When Ni substituting for Ge in α-quartz GeO2 (P3121) (1 in 9) is calculated with DD-r2SCANH (remark: doubtful), the computed largest eigenvalue gap in the neighborhood of the Fermi level is 2.715 eV. Experiment gives undoped GeO2 (hexagonal, quartz type, P3121) a band gap of 6.6 eV.

When Ni at the Ga position in orthorhombic Al5 Ga2 P7 (Imm2) (substituted fraction x = 1/4) is calculated with DD-RSH-CAM (remark: doubtful: the moment doesn't fit the electron count, so bands are partly filled on this k-mesh), the computed largest eigenvalue gap in the neighborhood of the Fermi level is 1.298 eV, the computed gap between the highest occupied and lowest unoccupied levels is 0.000 eV, the net spin magnetisation per cell is 1.5 μB and the maximum spin magnetic moment on a single atom is 1.680 μB.

When a neutral Ti vacancy defect (site 3 of 5) in monoclinic BaTi5O11 (barium pentatitanate) (P21/c) (68-site supercell) is calculated with hybrid DFT (HSE06) (remark: doubtful: the cell isn't fully relaxed), the computed largest eigenvalue gap in the neighborhood of the Fermi level is 2.261 eV, the computed gap between the highest occupied and lowest unoccupied levels is 2.261 eV, the net spin magnetisation per cell is 2 μB and the maximum spin magnetic moment on a single atom is 0.857 μB.

When orthorhombic As3 Ga7 P3 Sb1 (Imm2) is calculated with hybrid DFT (HSE06), the computed largest eigenvalue gap in the neighborhood of the Fermi level is 1.345 eV and the computed gap between the highest occupied and lowest unoccupied levels is 1.345 eV.

When wolframite indium niobate is calculated with DFT (r2SCAN), the computed largest eigenvalue gap in the neighborhood of the Fermi level is 3.767 eV and the computed gap between the highest occupied and lowest unoccupied levels is 3.767 eV.

We ran GFN1-xTB (tight binding) on trigonal Si11 Sn1 (P31m) and found that its computed largest eigenvalue gap in the neighborhood of the Fermi level is 0.282 eV and its computed gap between the highest occupied and lowest unoccupied levels is 0.282 eV.

We ran r2SCAN+rVV10 on tavorite-type LiCoSO4F and found that its computed largest eigenvalue gap in the neighborhood of the Fermi level is 1.679 eV and its computed gap between the highest occupied and lowest unoccupied levels is 1.679 eV.

When Si at the N position in monoclinic N1 O3 Sc3 (P21/m) (substituted fraction x = 1/4) is calculated with hybrid DFT (HSE06), the computed largest eigenvalue gap in the neighborhood of the Fermi level is 0.860 eV, the computed gap between the highest occupied and lowest unoccupied levels is 0.562 eV, the net spin magnetisation per cell is 1 μB and the maximum spin magnetic moment on a single atom is 0.235 μB.

When tetragonal Al1 Hf1 Nb1 O6 (P42nm) is calculated with M06-SX, the computed largest eigenvalue gap in the neighborhood of the Fermi level is 4.684 eV and the computed gap between the highest occupied and lowest unoccupied levels is 4.684 eV.

When Zr substituting for Sc (site 1 of 3) in ScAlN2 (P4mm) (1 in 12) is calculated with r2SCAN+D3(BJ)-ATM (remark: doubtful), the computed largest eigenvalue gap in the neighborhood of the Fermi level is 0.722 eV.

We ran B1WC on Au at the Hg position in orthorhombic ordered Mg0.75Hg0.25Se (Pmn21) (substituted fraction x = 1/4) and found that its computed largest eigenvalue gap in the neighborhood of the Fermi level is 1.322 eV, its computed gap between the highest occupied and lowest unoccupied levels is 0.803 eV, its net spin magnetisation per cell is 1 μB and its maximum spin magnetic moment on a single atom is 0.271 μB.

We ran RS-DDH on RaCuB2O5 (C2) (remark: doubtful) and found that its computed largest eigenvalue gap in the neighborhood of the Fermi level is 4.575 eV.

We ran DFT (r2SCAN) on Pb at the Ag position in rhombohedral AgInSe2 (silver indium selenide) (R-3m) (with 14.3% lead) and found that its computed largest eigenvalue gap in the neighborhood of the Fermi level is 0.452 eV and its computed gap between the highest occupied and lowest unoccupied levels is 0.000 eV. As measured, undoped AgInSe2 (chalcopyrite, I-42d) has a band gap of 1.22 eV (300 K, optical absorption).

When N substituting for S (site 2 of 3) in Zr2TiS6 (P-3m1) (1 in 24) is calculated with HSE06+D3(BJ), the computed largest eigenvalue gap in the neighborhood of the Fermi level is 0.613 eV and the computed gap between the highest occupied and lowest unoccupied levels is 0.000 eV.

When Ga3Al4P6As (R3m) is calculated with vdW-DF-C09, the computed largest eigenvalue gap in the neighborhood of the Fermi level is 1.098 eV and the computed gap between the highest occupied and lowest unoccupied levels is 1.098 eV.

We ran DFT (r2SCAN) on a neutral La vacancy defect in rhombohedral La3 Mo1 O6 (R-3) (40-site supercell) (remark: not the ground state) and found that its computed largest eigenvalue gap in the neighborhood of the Fermi level is 0.603 eV and its computed gap between the highest occupied and lowest unoccupied levels is 0.603 eV.